Calculated properties

rev-vdW-DF2 predicts that Ge4Se3Te (P21/m) has a mean atomic volume of 24.7 Å3/atom.
MACE-MPA-0 (machine-learned potential) gives TaSnSe2 (P-6m2) a mean atomic volume of 24.1 Å3/atom.
rev-vdW-DF2 predicts that S6 Sn1 Ta1 V1 (Cm) has a mean atomic volume of 20.0 Å3/atom.
GGA-PBEsol gives F6 Mo1 Na2 (P$\bar{3}$1m) a mean atomic volume of 13.6 Å3/atom.
WC gives B2AsP (P-4m2) a mean atomic volume of 12.6 Å3/atom.
rev-vdW-DF2 gives Al1 Fe3 I4 Y4 (Cm) a mean atomic volume of 26.4 Å3/atom.
PET-MAD-S 1.6 (machine-learned potential) gives Ag1 Cu1 Ga2 Se4 (Amm2) a mean atomic volume of 23.3 Å3/atom.
GGA-PBEsol predicts that Ba3AsPS8 (P3m1) has a mean atomic volume of 25.3 Å3/atom.
HSE gives Al1 Ba1 Ga1 O7 Sb2 (R3) a mean atomic volume of 17.8 Å3/atom.
MACE-MPA-0 (machine-learned potential) gives Al2PAs (I-42d) a mean atomic volume of 22.0 Å3/atom.
r²SCAN+D3(BJ) gives O3-CoO$_{2}$ a mean atomic volume of 9.8 Å3/atom. As measured, CoO2 (Cm) has a volume of 10.12 Å³/atom (diffraction).
optPBE-vdW predicts that SnTiS2Te2 (Imm2) has a mean atomic volume of 29.1 Å3/atom.
SCAN+rVV10 gives cubic perovskite KNbO$_{3}$ a mean atomic volume of 12.7 Å3/atom. In the lab, KNbO3 (P4mm) shows a volume of 12.98 Å³/atom (diffraction).
r²SCAN+SOC gives Ag1 Cu2 Ir8 Pt1 (Imm2) a mean atomic volume of 14.2 Å3/atom.
MACE-MPA-0 (machine-learned potential) gives Zn2AlInN2O2 (Pc) a mean atomic volume of 12.8 Å3/atom.
r²SCAN predicts that Co3 Ir1 Ni1 (R3m) has a mean atomic volume of 11.8 Å3/atom.
SevenNet-l3i5 (machine-learned potential) predicts that Ge1 O4 Zr1 (P2$_{1}$/c) has a mean atomic volume of 11.4 Å3/atom. In experiments on Ge1 O4 Zr1 (I41/a), the volume is 10.41 Å³/atom (diffraction).
r²SCAN+rVV10 gives ordered Hf$_{0.75}$Zr$_{1.25}$Au$_{2}$In (Amm2) a mean atomic volume of 19.9 Å3/atom.
GGA-PBEsol predicts that O3 Pd1 Ra2 (Immm) has a mean atomic volume of 18.3 Å3/atom.
r²SCAN predicts that LaYO2Te (I4mm) has a mean atomic volume of 20.8 Å3/atom.
r²SCAN gives Ag1 Ge2 Zr1 (P4/nmm) a mean atomic volume of 18.0 Å3/atom.
SevenNet-0 (machine-learned potential) predicts that CoTe2 (C2/m) has a mean atomic volume of 22.4 Å3/atom. In the lab, CoTe2 (Pnnm) shows a volume of 21.60 Å³/atom (diffraction).
r²SCAN predicts that K1 Ni2 Te2 (Fmmm) has a mean atomic volume of 23.9 Å3/atom.
SevenNet-l3i5 (machine-learned potential) gives Pu1 Sb1 (Fm$\bar{3}$m) a mean atomic volume of 30.7 Å3/atom. When it is measured, the volume is 30.39 Å³/atom (diffraction).